First-principles data

formula, symmetry, case, method, result, experiment
Sc2BiO, P4/nmm, -, "Meep, on r2SCAN+rVV10", photomask dense-line image contrast 93.8 %; reticle-induced offset in best focus between two pitches 9.0 nm, -
Li2NiSiO4, Pmn21, -, r2SCAN+U, computed direct band gap 3.66 eV, -
AgZnGaS3, Cm, -, HSE06 hybrid DFT, smallest HSE06 direct gap between the first and second conduction bands near the band edge (up to 5 eV) 1.63 eV, -
K2Cr3Te6, C2/m, -, r2SCAN+rVV10, "reflectance difference between polarizations at 633 nm 10 points; mean imaginary relative permittivity ε″ due to interband transitions in the 800–2500 nm range 3.8; volume-normalized absorption cross-section of a small spherical particle in water, averaged over λ = 700–1350 nm 4.3 μm² per μm³; volume-normalized absorption cross-section of a small spherical particle in water, averaged over λ = 400–700 nm 12.7 μm² per μm³", -
lithium iodide (LiI), P63/mmc, -, r2SCAN+rVV10, theoretical density 4.21 g/cm^3; decomposition energy (negative if stable) -936 meV/atom; cohesive energy 2.90 eV per atom, "LiI (B1, Fm-3m): density 4.06 g/cm³; LiI (Fm-3m): cohesive energy 536.62 kJ/mol (298 K)"
Bi2CuFeO6, R3, -, r2SCAN+U, mean atomic volume 12 Å³ per atom, -
L12 Pt3Ag, -, -, "r2SCAN, intrinsic part, bands filled at 300 K", "σSH (r2SCAN, spin ∥ spin current) 0 ħ/e S/cm; σSH (r2SCAN) 637 ħ/e S/cm", -
ThOSe, P4/nmm, -, HSE06 hybrid DFT, computed direct band gap 1.61 eV, "band gap 1.65 eV (single crystal, single-crystal optical absorption)"
CuPt-ordered InSb0.5As0.5, R3m, -, r2SCAN meta-GGA, bulk modulus B 49 GPa, -
AuInSe2, I-42m, "gap: G0W0, wavelength: 248, thickness: 500", "r2SCAN with independent particles and G0W0's gap, at long wavelengths", long-wavelength refractive index (IPA) 2.62; Δn(ω→0) in the IPA 0.051, -
double perovskite Ca2ScSbO6, -, -, "r2SCAN with the gap of HSE06, with independent particles", maximum principal long-wavelength index of refraction 1.90; single-oscillator energy E0 10.6 eV, -
spinel zinc chromite, -, -, r2SCAN meta-GGA, maximum local magnetic moment 2.40 Bohr magnetons; saturation magnetic polarisation Js 0.00 T; E(lowest non-FM order) − E(FM) -39 meV per magnetic atom, -
Ti3PtC2, P63/mmc, "element: Pt, at: M", "r2SCAN, harmonic", "minimum optical phonon frequency at q = 0 (r2SCAN, imaginary given as negative) 48 cm⁻¹; largest vibrational wavenumber at the Brillouin-zone centre (r2SCAN, LO shift omitted) 667 cm⁻¹; lowest cell-doubling phonon frequency (r2SCAN, negative if imaginary) 28 cm⁻¹; max. imag. phonon freq. (r2SCAN, listed as negative, 0 if none) 0 cm⁻¹; highest lattice vibrational frequency from the r2SCAN meta-GGA 710 cm⁻¹; average phonon frequency ⟨ω⟩ calculated with r2SCAN 357 cm⁻¹", -
dichromium tritelluride (Cr2Te3), P-31c, -, r2SCAN meta-GGA, formation energy -0.5 eV per atom, -
half-Heusler TiFeSb, -, -, r2SCAN meta-GGA, formation energy -0.4 eV per atom, -
yttrium orthochromite (YCrO3), Pnma, -, r2SCAN+U, total magnetic moment per atom 0.0 μB per atom, -